In<sub>2</sub>Al<sub>2</sub>NAs<sub>3</sub> (Cm) by PET-OMat-S+D3(BJ) (machine-learned potential) (remark: without LO-TO splitting) -> highest zone-center phonon 466 cm⁻¹
ScPtPdIn (F-43m) by DFT-HSE06 -> volume 17.5 Å³ per atom
MgBe<sub>2</sub>SeS<sub>2</sub> (Cc), +2.4% axial strain along [001] at fixed cross-section by DFT-HSE06 -> calculated smallest direct gap 4.025 eV, energy relative to the unstrained cell 4.112 meV/atom, uniaxial stress, positive in tension 3.035 GPa
BaSiF<sub>6</sub> (R-3m) by vdW-DF2 -> volume 13.8 Å³ per atom; vs expt.: volume = 13.08 Å³/atom (diffraction)